Calculated properties

CHf2N2Ti(11-20) (P3m1), 7.9 Å thin film; SevenNet-0 (machine-learned potential); specific surface energy: 2.47 J/m^2
CTa2, thin (11-20)-oriented layer, ~8 Å thick, outermost Ta replaced by Hf; DFT (PBEsol); average nearest-neighbor distance: 2.137 angstrom; thickness between the outermost atoms: 6.284 angstrom; distance from a substituted site to the nearest host atom in the film: 2.162 angstrom
SiGe (Amm2); r2SCAN meta-GGA (remark: doubtful: it includes the strain energy of another functional's geometry); formation energy from the elements: 0.02 eV atom⁻¹
CoNi2Si6 (Immm); r2SCAN+rVV10; atomic volume: 12.6 Å3/atom
C5NZr6 (P-31m); DFT (PBE); theoretical band gap Eg: 0.00 eV
AgAl5 (P2/m), (001) surface, 13.9 Å film; DFT-LDA; specific surface energy: 0.98 J/m^2
CuPt-ordered AlInP2; GLLB-SC; theoretical band gap Eg: 2.45 eV; vs experiment: Al0.5In0.5P (alloy, F-43m): smallest direct gap 2.69 eV (film, 5 K)
Al4CoCu2Ir (Cmm2), point defect Fe_Co, 1 out of 4; vdW-DF-C09; electronic DOS in a window of about ±0.4 eV centered on the Fermi energy: 0.131 states/eV per atom
N3Ti2Zr(001) (Immm), 9.3 Å thin film; DFT (PBE); specific surface energy: 2.69 J/m^2
C3Hf2Ta(100) (C2/m), 13.6 Å thin film; DFT (PBEsol); work function φ: 3.69 eV
Mn (Fm-3m); DFT (PBEsol) (remark: doubtful); electronic DOS in a window of about ±0.2 eV centered on the Fermi energy: 1.499 states/eV per atom; avg. Fermi velocity vF: 3.972 10⁵ m/s
GaInS2 (P-6m2); PET-OMat-S+D3(BJ) (machine-learned potential); compression modulus: 32 GPa
BiSi2TaO8 (I-4m2); DFT (PBE); electron effective mass m*: 1.26 mₑ
HfTi2N3 (P2/m), C substituting for N (site 2 of 4), 8.33% C; DFT (PBE); electronic DOS in a window of about ±0.4 eV centered on the Fermi energy: 0.400 states/eV per atom
SSe3W2 (Pmc2_1), two-dimensional (2D) nanosheet, 1 ML; optB88-vdW; electron effective mass m*: 0.35 mₑ
Al2AsIn3P4 (Cm), point defect Pb_In (site 2 of 3), 1 out of 9; DFT (PBEsol) (remark: doubtful); net μ_spin per cell: 0.304 μ_B; largest atomic spin magnetic moment: 0.032 μ_B
FeCoNi2 (Pmmm), (110) surface, 6.0 Å film; DFT (PBEsol); average nearest-neighbor distance: 2.422 angstrom; slab thickness d between the centres of the outermost atoms: 4.032 angstrom; smallest interatomic separation: 2.409 angstrom
scheelite-type BaO4W(001) (I4_1/a), 6.5 Å thin film; optB88-vdW; ionization potential: 6.71 eV
AuNa3 (Fm-3m); DFT (PBE); formation energy from the elements: -0.19 eV atom⁻¹
C54 Si2Ti (Fddd); WC+SOC; electronic DOS in a window of about ±0.4 eV centered on the Fermi energy: 0.351 states/eV per atom
WMoSi4 (Cmmm), neutral Mo vacancy, 36-atom cell, from the pure elements; PET-OMat-S (machine-learned potential); formation energy: 3.89 eV
Ga3In2Sb5 (P1), neutral point defect V_In (site 1 of 2), supercell size: 30 atoms, reference: pure elements; r2SCAN meta-GGA (remark: doubtful); formation energy: 2.19 eV
Cu3Sn (P6_3/mmc), neutral point defect V_Cu, 24 atoms per supercell; DFT (PBEsol); electronic DOS in a window of about ±0.4 eV centered on the Fermi energy: 0.285 states/eV per atom
CHfN2Nb2(10-10) (P-3m1), 10.9 Å thin film; DFT (PBEsol); electronic DOS in a window of about ±0.2 eV centered on the Fermi energy: 0.358 states/eV per atom
H2Sr, thin (111)-oriented layer, ~10 Å thick, outermost H replaced by Cl; RPBE; ionization potential: 6.47 eV
Hf3S5Se (P3m1), neutral point defect Hf_i, 36 atoms per supercell; PBE+D3(BJ) (remark: doubtful); net μ_spin per cell: 0.426 μ_B; largest atomic spin magnetic moment: 0.038 μ_B
inverse Heusler CoMn2Si; LAK (remark: doubtful: the average over energy may be far from the value at the Fermi level itself, and can even change the other way); DOS spin polarization near EF: -46.40 %
Cl3Fe, two-dimensional (2D) nanosheet; DFT (PBEsol) (remark: not the ground state); average in-plane Young's modulus of the sheet: 22.95 N/m; largest atomic spin magnetic moment: 3.799 μ_B
Al3InSb2As2 (Cmm2); DFT (PBEsol); harmonic average of the effective mass of holes over crystal directions: 0.128 mₑ
WC-type NNb(11-20), 8.9 Å thin film; revPBE; theoretical band gap Eg: 0.00 eV; vs experiment: bulk NNb (δ, cubic, Fm-3m): band gap 0 eV (a metal, no gap)
NiO(001) (Fm-3m), 4.1 Å thin film; DFT (PBE) (remark: not the ground state; doubtful: it includes the strain energy of another functional's geometry); specific surface energy: 0.32 J/m^2
AlInO3 (R32); DFT (PBEsol); unit cell dimension a: 5.192 angstrom; unit-cell parameter c: 13.61 angstrom